Calculated properties

compound; space group; case; lab value; theory; remark; formation enthalpy [eV atom⁻¹]
ordered ReMoSSe2.5Te0.5; P3m1; superlattice, 4/4 stacking; -; PBE+D3(BJ); -; -0.42
Sb2 Se1 Te2; -; sheet; -; PBE+D3(BJ); -; -0.07
YScAl2N4; Cm; -; -; SCAN; doubtful: it includes the strain energy of another functional's geometry; -1.59
ordered Hf0.25Zr0.25Ti0.5Ge; Pmm2; superlattice, 2/2 stacking; -; LDA; -; -0.58
cubic BaSnO3; -; -; -; GGA-PBEsol; -; -2.30
Al1 B1 Ga1 P4 Sc1; P1; superlattice, 2/2 stacking; -; PET-OMAD-S (machine-learned potential); -; -0.38
Heusler Co2FeGe; Fm-3m; -; formation enthalpy = -46 kJ/mol (give or take 0.022, at 298 K, by direct synthesis calorimetry); LDA; doubtful: it includes the strain energy of another functional's geometry; -0.13
Mg3 S2 Se1; P-3m1; -; -; GGA-PBE; -; -1.36
Fe2Co3Pt3; P-4m2; -; -; SevenNet-l3i5 (machine-learned potential); -; -0.14
Ge2 Ni2 Pt1 Ru1 Si2; Pm; superlattice, 1/1 stacking; -; MACE-MPA-0 (machine-learned potential); -; -0.44
stannite Cu2MnSnSe4; -; -; -; PET-OMat-S (machine-learned potential); -; -0.33
Sn2STe; Pm; -; -; GGA-PBE; -; -0.31
Be4CuCd intermetallic; F-43m; -; -; SevenNet-0 (machine-learned potential); -; 0.02
ordered Si0.5Ge0.5S2; Pccm; superlattice, 1/1 stacking; -; LDA; -; -0.56
ordered NbMo0.5W0.5SSe3; Pm; superlattice, 2/2 stacking; -; r2SCAN+rVV10; -; -0.91
ordered Sn0.25Si0.5Ge0.25O2; P-4m2; superlattice, 1/1 stacking; -; LDA; -; -2.12
lithium copper mercury antimonide (Li2CuHgSb2); P3m1; superlattice, 3/3 stacking; -; SevenNet-0 (machine-learned potential); -; -0.28
Ge1 Pd1 Pt1 Si1; Pm; superlattice, 1/1 stacking; -; PET-OMAD-S (machine-learned potential); -; -0.61
ordered PbSnSTe0.5Se0.5; Pm; superlattice, 3/3 stacking; -; GGA-PBEsol; -; -0.44
RuNiGeSi; Pm; -; -; GGA-PBE; -; -0.42
Ag2InSn intermetallic; P2/c; superlattice, 4/4 stacking; -; GGA-PBE; doubtful: it includes the strain energy of another functional's geometry; 0.07
ordered Na0.5Li0.5Ta0.5Nb0.5O3; R3; superlattice, 2/2 stacking; -; r²SCAN; -; -2.87
Co2Ir2NiCu3 intermetallic; P2; superlattice, 1/1 stacking; -; MACE-MPA-0 (machine-learned potential); -; 0.11
ordered AlSb0.5As0.5; P-4m2; superlattice, 2/2 stacking; -; GGA-PBEsol; -; -0.24